{"formula": "SrSiN2", "sg": "I-42d", "xc": "r2SCAN+rVV10", "atomic volume [Å³ per atom]": 13.0, "measured": "SrSiN2 (P21/c): volume 13.81 Å³/atom (diffraction)"}
{"formula": "MgZrTeO6", "sg": "P312", "case": "(11-20) in-plane biaxial strain of +2%", "xc": "r2SCAN meta-GGA", "atomic volume [Å³ per atom]": 12.4}
{"formula": "Sc2CS", "sg": "R3m", "xc": "r2SCAN meta-GGA", "atomic volume [Å³ per atom]": 15.5}
{"formula": "SnSi5", "sg": "I-4m2", "xc": "WC", "atomic volume [Å³ per atom]": 22.4}
{"formula": "ScAl4N5", "sg": "I-4m2", "xc": "DFT (PBEsol)", "atomic volume [Å³ per atom]": 11.2}
{"formula": "ordered AlP0.6Sb0.4", "sg": "R3m", "case": "(10-10) in-plane biaxial strain of -3%", "xc": "r2SCAN meta-GGA", "atomic volume [Å³ per atom]": 22.9}
{"formula": "Mg4LaY", "sg": "F-43m", "case": "(110) in-plane biaxial strain of -1.5%", "xc": "PET-MAD-S 1.6 (machine-learned potential)", "atomic volume [Å³ per atom]": 26.5}
{"formula": "NaSbSe2", "sg": "R-3m", "case": "(11-20) in-plane biaxial strain of -1.5%", "xc": "r2SCAN meta-GGA", "atomic volume [Å³ per atom]": 25.3}
{"formula": "MgGaAlSeS2Te", "sg": "P1", "xc": "r2SCAN meta-GGA", "atomic volume [Å³ per atom]": 25.6}
{"formula": "vanadium monoselenide", "sg": "P-6m2", "xc": "r2SCAN+rVV10", "atomic volume [Å³ per atom]": 15.3, "measured": "VSe (P63/mmc): volume 16.59 Å³/atom (diffraction)"}
{"formula": "W2SnSe3S2Te", "sg": "Cm", "xc": "r2SCAN+rVV10", "atomic volume [Å³ per atom]": 23.1}
{"formula": "KRbIn2As2O", "sg": "Cm", "xc": "HSE06 hybrid DFT", "atomic volume [Å³ per atom]": 27.2}